TM predicts that the (110) surface of Sr2RuH6 in Fm-3m (10.6 Å film) has a valence band maximum below the vacuum level of 3.86 eV. r²SCAN gives Mg2Cd3Hg3Se2Te6 in P1 a volume of 33.4 Å3/atom. r2SCAN+D3(BJ) gives a sheet of Ti2VSn2S10 in C2/m (1 layer) a valence band maximum below the vacuum level of 6.49 eV. HSEsol predicts that a 2D sheet of Pt2 Se5 Te1 Zr1 in Cm (2L) (remark: doubtful) has an EA of 4.40 eV. r²SCAN gives a (11-20)-oriented surface of Al1 In1 P1 Sb1 in P3m1 (4.2 Å thick film) a theoretical band gap of 1.91 eV. MS-PBEl gives a B(C) center (site 3 of 4) in C3 Hf2 Ti1 in P-3m1 (sublattice concentration 1/24) a density of states N(E) averaged over approximately EF ± 0.4 eV of 0.156 states/eV per atom. PBEsol+SOC predicts that Ti substituting for Mn in Rb2MnF5 in P4/mmm (1 in 4) (remark: doubtful: the moment doesn't fit the electron count, so bands are partly filled on this k-mesh) has a M_tot per cell of 4.805 μB, a largest local spin magnetic moment μ_spin of 4.301 μB and a maximum absolute m_orb over all atomic sites of 0.096 μB. GGA-PBEsol predicts that Br6 Ge1 Rb1 Sc1 in P312 (remark: doubtful) has an electron band mass of 7.29 m0. optB88-vdW gives a neutral V(Zn) center (site 5 of 5) in Se3 Te2 Zn5 in R3m (pure-element reservoirs, 40-atom supercell) (remark: doubtful: it includes the strain energy of another functional's geometry) an E_form of 2.30 eV. MACE-MPA-0 (machine-learned potential) gives Ir1 Pd1 V14 in Pm-3m an enthalpy of formation of -0.16 eV atom⁻¹. HSE predicts that a (100)-oriented surface of Ca1 Fe1 Ni1 Si2 in I-4m2 (5.8 Å thick film) has a net spin moment of 0.50 Bohr magnetons per atom. r2SCAN+rVV10 predicts that the (100) surface of Zr2CoNi in P21/m (9.8 Å film) has a density of states N(E) averaged over approximately EF ± 0.2 eV of 0.845 states/eV per atom. HSE predicts that a Sn(As) center (site 2 of 2) in As3 Cs2 in Fmmm (sublattice concentration 1/18) has a theoretical largest energy gap near the Fermi level of 0.415 eV, a theoretical energy of the lowest unoccupied state relative to the highest occupied state of 0.415 eV, a M_tot per cell of 1 μB and a largest local spin magnetic moment μ_spin of 0.163 μB. BEEF-vdW predicts that a (010)-oriented surface of Ir3 Mg2 Zr1 in Cmmm (13.4 Å thick film) has a surface energy of 2.16 J/m². LDA predicts that a (110)-oriented surface of Mg1 Sn2 in C2/m (9.2 Å thick film) has a density of states N(E) averaged over approximately EF ± 0.2 eV of 0.503 states/eV per atom. PET-OMat-S (machine-learned potential) gives Co3 Pt1 Zn5 in Imm2 a B0 of 135 GPa. HSE predicts that a Sn(Zn) center in Te1 Zn1 in F-43m (sublattice concentration 1/16) has a theoretical largest energy gap near the Fermi level of 1.196 eV and a theoretical energy of the lowest unoccupied state relative to the highest occupied state of 1.196 eV. As measured, undoped Te1 Zn1 (F-43m) has a band gap of 2.26 eV. r2SCAN+D3(BJ)-ATM predicts that a (100)-oriented surface of imiterite Ag2HgS2 (11.6 Å thick film) has an EA of 4.71 eV. TASK predicts that a neutral Rh vacancy in Sc2RhZn in Fm-3m (32-atom cell) has a density of states N(E) averaged over approximately EF ± 0.4 eV of 0.533 states/eV per atom. GGA-PBEsol gives a Ca(Au) center in body-centered cubic Au (sublattice concentration 1/32) a ΔE_sub of -1.85 eV. r²SCAN gives a Ti(Sc) center (site 2 of 2) in Pd12 Sc3 Zr1 in P4/mmm (sublattice concentration 1/6) a density of states N(E) averaged over approximately EF ± 0.4 eV of 0.466 states/eV per atom. r²SCAN predicts that a (110)-oriented surface of V3 W1 in Fm-3m (8.5 Å thick film) has a surface energy of 2.84 J/m². r²SCAN gives a neutral Cu(i) center in Mn1 Se4 Y2 in Fd-3m (periodic cell with 28 atoms) (remark: doubtful: the moment doesn't fit the electron count, so bands are partly filled on this k-mesh) a M_tot per cell of 19.82 μB and a largest local spin magnetic moment μ_spin of 4.477 μB. GGA-PBEsol gives a neutral Pt vacancy (site 1 of 3) in Y2RhPt5 in Pbam (32-atom cell) a density of states N(E) averaged over approximately EF ± 0.4 eV of 0.767 states/eV per atom.